Simulation summary

NbZr4CN4 (R3m) by DFT (r2SCAN) => volume 12.0 Å³/atom
Cd4MgS4Te (R3m), [0001] axis strained uniaxially by +1.2% by DFT (r2SCAN) => volume 26.7 Å³/atom
HgTe (F-43m), -2% (110) biaxial strain by Stillinger-Weber (force field) => volume 33.0 Å³/atom; vs experiment: unstrained HgTe (F-43m): volume = 33.50 Å³/atom (diffraction)
AuLiKAs (R3m) by MACE-MPA-0 (machine-learned potential) => volume 26.2 Å³/atom
Mn5Fe (Amm2) by SevenNet-0 (machine-learned potential) => volume 10.8 Å³/atom
C17H10FN3O2 (P-1), at 4.5 GPa by HSE06+D3(BJ) (remark: doubtful: the cell isn't fully relaxed) => volume 8.1 Å³/atom; vs experiment: C17H10FN3O2 (P-1) at ambient pressure: volume = 10.26 Å³/atom (293 K, diffraction)
Ni3PdFeRe3 (P4mm) by SevenNet-l3i5 (machine-learned potential) => volume 13.2 Å³/atom
Al4SiC4 (P6_3mc), -2% (0001) biaxial strain by hybrid DFT (HSE06) => volume 10.8 Å³/atom; vs experiment: unstrained Al4SiC4 (P63mc): volume = 11.20 Å³/atom (298 K, diffraction)
C28H30O2S2 (P-1), at 3 GPa by r2SCAN+D4 (remark: doubtful: the cell isn't fully relaxed) => volume 8.0 Å³/atom; vs experiment: C28H30O2S2 (P-1) at ambient pressure: volume = 9.95 Å³/atom (293 K, diffraction)
HgZrMg (P4/nmm) by rSCAN => volume 21.5 Å³/atom
Al2Mg3Co6Si (Immm), pressure: 4.5 GPa by HSEsol => volume 11.1 Å³/atom
BiSb3S3Te3 (Imm2), pressure: 6 GPa by DFT (r2SCAN) => volume 25.4 Å³/atom
PtLuC2 (P4/nmm) by DFT (r2SCAN) => volume 12.9 Å³/atom
Ti6C3S2 (C2/m), -2% (100) biaxial strain by DFT-PBEsol => volume 12.5 Å³/atom
Ga4MoVTi (I-4m2) by DFT-PBEsol => volume 15.0 Å³/atom
Zn2LaGeC (Cmcm), +0.8% (001) biaxial strain by DFT (r2SCAN) => volume 17.7 Å³/atom
Pt3Pd3Ge8 (P2/m), P2/m configuration, 0% heteroatomic pairs by DFT (r2SCAN) => volume 17.5 Å³/atom
Rh2Al3 (P-3m1) by HSE12s => volume 15.0 Å³/atom
Ag2ZnSiSSe3 (P1) by DFT-PBEsol => volume 22.4 Å³/atom
Ti3SbO2 (P-3m1), pressure: 6 GPa by DFT-PBEsol => volume 12.2 Å³/atom
Cd3Hg2ZnTe6 (P3m1), +2.4% biaxial strain in the (0001) plane by DFT (r2SCAN) => volume 35.3 Å³/atom
L12 SnNi3 (Pm-3m), +1% (001) biaxial strain by OFR2 => volume 12.6 Å³/atom; vs experiment: unstrained SnNi3 (Pm-3m): volume = 13.03 Å³/atom (diffraction)
Re2HfS3Se2Te (Cm), -1.6% (001) biaxial strain by r2SCAN+rVV10 => volume 20.3 Å³/atom
Ni2LaB2C (I4/mmm) by DFT (r2SCAN) => volume 11.6 Å³/atom
C14H4Br10 (P-1), pressure: 3 GPa by HSE06+D3 => volume 15.4 Å³/atom; vs experiment: C14H4Br10 (P-1) at ambient pressure: volume = 17.65 Å³/atom (273 K, diffraction)
TaAs2PO10 (Fmmm), pressure: 8 GPa by DFT (r2SCAN) => volume 9.4 Å³/atom
CdZn3Mg4Se8 (C2), [001] axis strained uniaxially by +1.5% by DFT-PBEsol => volume 25.1 Å³/atom
NaAgTe (Cmme) by DFT-PBEsol => volume 30.6 Å³/atom
δ-WN (P-6m2) by HSE03 => volume 10.1 Å³/atom; vs experiment: volume = 10.23 Å³/atom (diffraction)
NiCoCeAs2 (P4/nmm), [110] axis strained uniaxially by -2.4% by DFT-PBEsol => volume 15.5 Å³/atom
PtMoB2 (Pnma) by SevenNet-l3i5 (machine-learned potential) => volume 11.0 Å³/atom
Al2CuCo (I4/mmm), [110] axis strained uniaxially by +2% by TM => volume 12.0 Å³/atom